Calculated properties

tetragonal B1 C3 Sc3 (P4/mmm, #123) was studied in DFT-r2SCAN, where its E<sub>f</sub> equals -0.7 eV per atom. Cs6BaBr8 (R-3) was studied in r2SCAN+rVV10, where its E<sub>f</sub> equals -2.1 eV per atom. trigonal CoAuSn<sub>2</sub> intermetallic (P-3m1, #164) was studied in DFT-PBEsol, where its E<sub>f</sub> equals -0.2 eV per atom. Within r2SCAN+rVV10, LuInO3 (P63cm) is found to have an E<sub>f</sub> of -2.9 eV per atom. Within r2SCAN+rVV10, Ba2Ag2Te3 (C2/m) is found to have an E<sub>f</sub> of -1.2 eV per atom. orthorhombic thallium silver selenide (TlAgSe) (Pnma, #62) was studied in r2SCAN+rVV10, where its E<sub>f</sub> equals -0.3 eV per atom. In the lab, it shows a formation enthalpy of -74.3 kJ/mol (298 K, EMF). monoclinic strontium tungsten oxide (Sr<sub>3</sub>W<sub>2</sub>O<sub>9</sub>) (C2/c, #15) was studied in DFT-HSE06, where its E<sub>f</sub> equals -2.7 eV per atom. triclinic Ga7 La8 O24 Sb1 (P-1, #2) (spin polarisation off) was studied in DFT-HSE06, where its E<sub>f</sub> equals -2.7 eV per atom. Within DFT-r2SCAN, Ti4TaIr (C2/m) is found to have an E<sub>f</sub> of -0.4 eV per atom. Within HSE06+D3, orthorhombic S2 Se2 Ta1 Tl3 (Fmm2, #42) is found to have an E<sub>f</sub> of -0.6 eV per atom. Within r2SCAN+rVV10, wolframite-type MgWO<sub>4</sub> (P2/c, #13) is found to have an E<sub>f</sub> of -2.7 eV per atom. Measurements on MgWO4 (P2/c) find a formation enthalpy of -1517 kJ/mol (298 K). Within DFT-r2SCAN, orthorhombic Mn<sub>3</sub>Ir<sub>5</sub> intermetallic (Cmmm, #65) is found to have an E<sub>f</sub> of -0.3 eV per atom.